Simulation summary

## KBiHfS4 in Pmm2, No. 25
r2SCAN+rVV10 results
density: 4.63 g/cm³
energy above competing phases: 18 meV/atom
cohesive energy: 4.51 eV/atom

## BaCuGe in P6_3/mmc, No. 194
PBE results
net magnetic moment: 0.00 μB per atom

## Ca3As2 in R-3c, No. 167
HSE06 results
computed band gap: 1.89 eV

## FeCoB in Ima2
r²SCAN results
largest atomic moment: 2.51 μB
magnetisation: 1.63 T
size of the spin polarisation at Fermi level: 60 %
lead of parallel spins over the best other order: 141 meV per magnetic atom

## Cu2S in C2/c, No. 15
r²SCAN results
shear modulus: 20 GPa
Young's modulus: 54 GPa

## VCl2·2H2O in P2_1, No. 4, element: V
PBEsol+U+V (U and V by linear response) results
largest moment of an atom by PBEsol+U+V: 2.26 μB

## Hg(NO3)2 in P2_1/c, No. 14
r2SCAN+rVV10 results
net magnetic moment: 0.00 μB per atom

## NaLiTa2O6 in Pmn2_1, No. 31
r²SCAN results
density: 7.17 g/cm³
energy above competing phases: 20 meV/atom
cohesive energy: 6.46 eV/atom

## Cs2NiCl5 in P4/mmm
r²SCAN results
volume: 32.5 Å³ per atom

## LiBa3 in Pm-3m
r²SCAN results
formation energy: 0.09 eV per atom

## Fe2In2O5(OH)2 in P-3m1
r²SCAN results
density: 5.15 g/cm³
energy above competing phases: 143 meV/atom
cohesive energy: 4.45 eV/atom

## LaRh in Cmcm
r²SCAN results
density: 8.50 g/cm³
cohesive energy: 5.45 eV/atom
states at Fermi level: 0.342 per eV per atom

## Tm2CuIn in Fm-3m, No. 225
r²SCAN results
volume: 22.8 Å³ per atom

## RbAuSn3 in P6_3/mmc, No. 194
the learned potential PET-MAD, at its own relaxed structure and not DFT's results
volume in a learned potential, at its own relaxed structure: 29.38 Å³ per atom
formation energy in a learned potential, at its own relaxed structures: -0.046 eV per atom
energy above rivals in a learned potential, at its own relaxed structures: 230 meV per atom

## Cs2TlBiBr6 in P-3m1, No. 164
r2SCAN+rVV10 results
net magnetic moment: 0.00 μB per atom

## K4HgAs2 in R-3m, No. 166
PBE results
formation energy: -0.46 eV per atom

## CaBe2N2 in Pnma
r²SCAN results
volume: 9.0 Å³ per atom
measured: CaBe2N2 (I4/mcm): volume 10.64 Å³/atom (diffraction)

## lanarkite (Pb2O(SO4))
r²SCAN results
density: 6.95 g/cm³
energy above competing phases: -13 meV/atom
cohesive energy: 4.37 eV/atom
measured: density 7.02 g/cm³

## rock-salt EuO
PBE results
formation energy: -2.79 eV per atom
measured: formation enthalpy -590 kJ/mol

## CdMoTeO6 in P-42_1m, No. 113
r2SCAN+rVV10 results
net magnetic moment: 0.00 μB per atom

## Sr2HfGeO6 in Fm-3m
r²SCAN results
formation energy: -3.08 eV per atom

## Mn2WAl in Fm-3m, No. 225
r²SCAN results
largest atomic moment: 3.23 μB
magnetisation: 1.05 T
size of the spin polarisation at Fermi level: 4 %
lead of parallel spins over the best other order: 26 meV per magnetic atom

## Rb2WAs2 in Ibam, No. 72
r²SCAN results
formation energy: -0.40 eV per atom

## NaCuZrS3 in Cmcm
HSE06 results
computed least direct gap: 1.43 eV
measured: band gap 1.4 eV (powder, diffuse reflectance)